Computed values

A15 Fe (space group Pm-3n), +2.4% biaxial strain in the (001) plane | PBEsol+SOC (remark: doubtful: the result may owe much to the strain of another method's geometry) | net moment 2.5 μB/atom; vs lab value: unstrained Fe (Im-3m): saturation moment per atom 2.2 μB (bulk)
Fe5Ga (space group C2/m), +0.8% uniaxial strain along [010] | DFT-PBEsol | net moment 1.8 μB/atom
tetragonal Fe$_2$PtPd (space group P4/mmm), under biaxial strain of +2.4% in the (001) plane | DFT (r2SCAN) | net moment 1.8 μB/atom
tetragonal BaMnSn (space group P4/nmm) | DFT (LDA) | net moment 0.0 μB/atom
CoIr7 (space group Fm-3m) | vdW-DF2 | net moment 0.3 μB/atom
CsCl-type CoFe, (110) biaxial strain, ε$_∥$ = +2.4%, ε$_⊥$ = 0 | HISS | net moment 2.5 μB/atom; vs lab value: unstrained CoFe (ordered CsCl type, Pm-3m): saturation moment per atom 2.5 μB (298 K, atomically ordered, approximate value)
rhombohedral CdCo$_3$O$_4$ (space group R3m) | hybrid DFT (HSE06) (remark: not the ground state) | net moment 1.1 μB/atom
Co2Al3RuCu2 (space group I4mm) | optB86b-vdW | net moment 0.2 μB/atom
Fe3Co4Ge (space group P4/mmm) | DFT-PBEsol | net moment 1.8 μB/atom
Heusler TaCo$_2$Al, under biaxial strain of -1.5% in the (001) plane | M06-SX | net moment 0.5 μB/atom; vs lab value: unstrained TaCo2Al (Fm-3m): saturation moment per atom 0.375 μB
tetragonal TiAuAg$_2$ (space group I4/mmm) | HISS (remark: doubtful: it relaxed to a cell whose proportions differ from the given one's by over 8%) | net moment 0.5 μB/atom
tetragonal AgFeSb (space group P4/nmm) | PBEsol+SOC | net moment 0.8 μB/atom